Task: estimate the r²SCAN+rVV10 with independent particles and HSE06's gap result for Si6ICl2 (C2/m, No. 12).
Answer: IPA optical dielectric constant 6.94, spread in the absorption edge across light polarizations 0.42 eV, photovoltaic efficiency limit for an absorber thickness of 500 nm 8.8 % and abs. coeff. (589 nm) 0.00 per μm

Q: What does r²SCAN with independent particles and HSE06's gap give for cubic perovskite cesium cadmium fluoride (Pm-3m, No. 221) (gap: HSE06, wavelength: 589, thickness: 500)?
A: The IPA optical dielectric constant is 2.46.

Task: estimate the r²SCAN+rVV10 with independent particles and r²SCAN+rVV10's gap result for BiSeI (Pnma).
Answer: IPA optical dielectric constant 10.59 and spread in the absorption edge across light polarizations 0.29 eV

Task: estimate the r²SCAN with independent particles and HSE06's gap result for SnWO4 (P213).
Answer: IPA optical dielectric constant 4.23, Abbe number 24.3, spread in the absorption edge across light polarizations 0.00 eV and abs. coeff. (589 nm) 0.00 per μm

Task: estimate the r²SCAN with independent particles and r²SCAN+rVV10's gap result for SrSnSeS (P4mm, No. 99) (gap: own, wavelength: 589, thickness: 500).
Answer: IPA optical dielectric constant 16.33

Q: What does r²SCAN with independent particles and HSE06's gap give for K2AgPS4 (I-4, No. 82) (gap: HSE06, wavelength: 1064, thickness: 500)?
A: The IPA optical dielectric constant is 4.33.

Q: What does r²SCAN with independent particles and HSE06's gap give for Rb4MgMoN4 (I222, No. 23)?
A: The IPA optical dielectric constant is 4.32, the Abbe number is 12.8, the spread in the absorption edge across light polarizations is 0.62 eV, the photovoltaic efficiency limit for an absorber thickness of 500 nm is 3.5 % and the abs. coeff. (589 nm) is 0.00 per μm.

Task: estimate the r²SCAN+rVV10 with independent particles and HSE06's gap result for KNaLuF5 (C2221, No. 20) (gap: HSE06, wavelength: 589, thickness: 500).
Answer: IPA optical dielectric constant 2.05

Task: estimate the r²SCAN with independent particles and HSE06's gap result for K34Cd5SiO24 (P31m, No. 157).
Answer: IPA optical dielectric constant 2.99, Abbe number 11.2, spread in the absorption edge across light polarizations 0.00 eV, photovoltaic efficiency limit for an absorber thickness of 500 nm 4.4 % and abs. coeff. (589 nm) 0.00 per μm

Q: What does an independent-particle absorption spectrum (r²SCAN, shifted to HSE06's gap) give for SbTeI (C2/m)?
A: The IPA optical dielectric constant is 12.11 and the calculated optical absorption edge minus bandgap is 0.42 eV.

Q: What does r²SCAN+rVV10 with independent particles and HSE06's gap give for CsCuCdI6 (P2, No. 3)?
A: The IPA optical dielectric constant is 6.20, the spread in the absorption edge across light polarizations is 1.66 eV and the photovoltaic efficiency limit for an absorber thickness of 500 nm is 26.7 %.

Task: estimate the r²SCAN with independent particles and HSE06's gap result for tin monosulfide (P21/m, No. 11) (gap: HSE06, wavelength: 589, thickness: 500).
Answer: IPA optical dielectric constant 15.06
In the lab, SnS (Pnma) shows an electronic permittivity of 14 (single crystal, along c, 300 K, oscillator fit to polarised far-infrared reflectivity).